Calculated properties

Task: estimate the PET-OMAD-S (machine-learned potential) result for hafnium replacing zirconium in ZrIr2In in P4/mmm (on 1 of 8 sublattice sites).
Answer: substitutional energy -0.14 eV

Task: estimate the r2SCAN result for In5P4Sb in Imm2 (remark: doubtful: the gap is so narrow that the bands may be inverted).
Answer: harmonic mean of the directional hole effective masses 0.306 mₑ

Q: What does vdW-DF give for a neutral missing oxygen atom in palladinite (PdO) (32-atom simulation cell, O-rich chemical potentials) (remark: doubtful: it includes the strain energy of another functional's geometry)?
A: The ΔE_f is 1.88 eV.

Q: What does LDA give for a neutral missing germanium atom (site 1 of 6) in Sn4Ge3 in P1 (28-atom simulation cell, Sn-rich chemical potentials) (remark: doubtful: a label or description may not fit the structure that was computed)?
A: The ΔE_f is 1.48 eV.

Q: What does r2SCAN give for neutral antisite strontium on the titanium sublattice in tetragonal SrTiO3 (calculated in a cell of 40 atoms)?
A: The net spin magnetisation per cell is 2 μ_B and the maximum site-projected spin moment is 0.467 μ_B.

Task: estimate the HSE06 result for the (11-20) facet of MgSnF6 in R-3 (film 8.0 angstroms in thickness).
Answer: ionization potential 11.13 eV

Task: estimate the vdW-DF-C09 result for iron replacing arsenic (6-fold site) in alpha-As2Te3 in C2/m (on 1 of 12 sublattice sites) (remark: doubtful: the moment doesn't fit the electron count, so bands are partly filled on this k-mesh).
Answer: net spin magnetisation per cell 3.464 μ_B and maximum site-projected spin moment 2.869 μ_B

Task: estimate the optB86b-vdW result for the (110) facet of Cr8Ru in I4/mmm (film 18.1 angstroms in thickness).
Answer: WF 5.10 eV

Task: estimate the HSE06 result for lisiguangite (CuPtBiS3).
Answer: volume 20.6 Å^3/atom
Experiment gives it a volume of 20.32 Å³/atom (diffraction).

Q: What does r2SCAN give for tin replacing indium in Ag3In in P63/mmc (on 1 of 6 sublattice sites)?
A: The a-axis lattice constant is 5.955 angstrom, the lattice constant c is 4.800 angstrom, the doped-site bond distance d_avg, averaged over the 12 nearest neighbours is 2.984 angstrom and the volumetric strain based on volume per atom is 0.505 %.

Task: estimate the r²SCAN0 result for phosphorus replacing oxygen (5-fold site) in MgV2O6 in C2/m (on 1 of 36 sublattice sites) (remark: doubtful).
Answer: theoretical maximum gap around the Fermi energy 3.017 eV and theoretical gap between the highest occupied and lowest unoccupied levels 3.017 eV

Task: estimate the B3LYP result for tantalum replacing niobium in ScNbO4 in Pnc2 (on 1 of 8 sublattice sites) (remark: doubtful: the cell isn't fully relaxed).
Answer: theoretical maximum gap around the Fermi energy 5.233 eV and theoretical gap between the highest occupied and lowest unoccupied levels 5.233 eV
When undoped ScNbO4 (monoclinic wolframite-type, P2/c) is measured, the band gap is 4.8 eV (powder, UV-vis diffuse reflectance).

Task: estimate the SevenNet-0 (machine-learned potential) result for YZnAsO in R-3m.
Answer: softest optical mode frequency at q = 0 (negative if unstable) 60.11 cm⁻¹

Q: What does LDA give for HfZrN2O in I4mm (remark: doubtful: it includes the strain energy of another functional's geometry)?
A: The energy relative to the composition-weighted average of Hf2N2O and Zr2N2O in their I4/mmm forms is 0.963 meV atom⁻¹.

Task: estimate the HSE12 result for TlAsS2 in P-1.
Answer: theoretical energy band gap 1.83 eV
In experiments on TlAsS2 (lorandite, P21/c), the band gap is 1.8 eV.

Q: What does MS1 give for MgPb2S3 in P-3m1?
A: The harmonic mean of the directional hole effective masses is 0.248 mₑ.

Task: estimate the PBEsol result for neutral antisite zinc on the magnesium sublattice in MgLa2Zn in Fm-3m (32-atom cell, chemical potentials of the pure elements).
Answer: ΔE_f -0.56 eV

Task: estimate the PBEsol result for the (010) facet of orthorhombic MnNiGe in Pnma (film 7.3 angstroms in thickness) (remark: doubtful).
Answer: mean density of states in a window of roughly ±0.2 eV centred on E_F 0.707 states/eV per atom

Q: What does PBEsol give for Cd substituting for W in WP2 in C2/m (1 in 12)?
A: The substitutional energy is 3.59 eV.

Task: estimate the LDA result for a neutral missing sulfur atom in In2Ga2S3Se3 in R3 (40-atom cell, chemical potentials of the pure elements) (remark: doubtful: it includes the strain energy of another functional's geometry).
Answer: ΔE_f 2.36 eV

Task: estimate the r2SCAN result for a neutral missing barium atom in BaZnGa2Al in I-4m2 (calculated in a cell of 25 atoms).
Answer: average outward displacement of the defect's nearest neighbors -0.040 angstrom and maximum host-atom displacement 0.082 angstrom

Q: What does r2SCAN give for S substituting for P in SrFe2P4 in I4/mmm (1 in 16)?
A: The substitutional energy is 0.23 eV.

Task: estimate the PBEsol result for phosphorus replacing copper in 3R delafossite YCuO2 (on 1 of 13 sublattice sites) (remark: doubtful).
Answer: theoretical maximum gap around the Fermi energy 1.110 eV
Experiment gives undoped YCuO2 (phase not stated) an optical gap of 3.5 eV.

Q: What does HSE06 give for chlorine replacing tellurium (next to 1 Ti and 2 Zr) in a sheet of Zr3TiTe8 (on 1 of 24 sublattice sites) (remark: doubtful: it includes the strain energy of another functional's geometry)?
A: The substitutional energy is -0.94 eV.

Task: estimate the r²SCAN+SOC result for TaW3N4 in C2.
Answer: mean density of states in a window of roughly ±0.4 eV centred on E_F 0.345 states/eV per atom and energy relative to the composition-weighted average of WN and TaN in their I41md forms -8.202 meV atom⁻¹

Q: What does r2SCAN give for Zr8N8Te3Se in Imm2?
A: The crystallographic density D_x is 6.592 g/cm3, the ⟨d_NN⟩ is 2.336 angstrom, the a-axis lattice constant is 3.693 angstrom, the unit-cell edge length b is 27.77 angstrom, the lattice constant c is 6.405 angstrom and the mean Se–neighbor distance (12 nearest neighbors) is 3.153 angstrom.

Q: What does r2SCAN give for ZnC in P63/mmc?
A: The mean density of states in a window of roughly ±0.4 eV centred on E_F is 0.137 states/eV per atom.

Task: estimate the HSE06 result for the (10-10) facet of FeCo3 in P-3m1 (film 4.2 angstroms in thickness).
Answer: theoretical energy band gap 0.00 eV

Task: estimate the r2SCAN result for KSrBrI2 in Cmcm.
Answer: a-axis lattice constant 4.744 angstrom, unit-cell edge length b 15.42 angstrom and lattice constant c 11.23 angstrom

Q: What does r2SCAN give for a neutral missing palladium atom in Ca2Pd3Ag in P63/mmc (36-atom cell, chemical potentials of the pure elements)?
A: The ΔE_f is 1.88 eV.

Q: What does OFR2 give for MgY3Ir2 in P4/mmm (remark: doubtful: it includes the strain energy of another functional's geometry)?
A: The E_form is -0.62 eV per atom.

Q: What does PET-OMat-S (machine-learned potential) give for tin replacing gallium in Sc2Ir3Ga in P-3m1 (on 1 of 6 sublattice sites)?
A: The substitutional energy is 0.54 eV.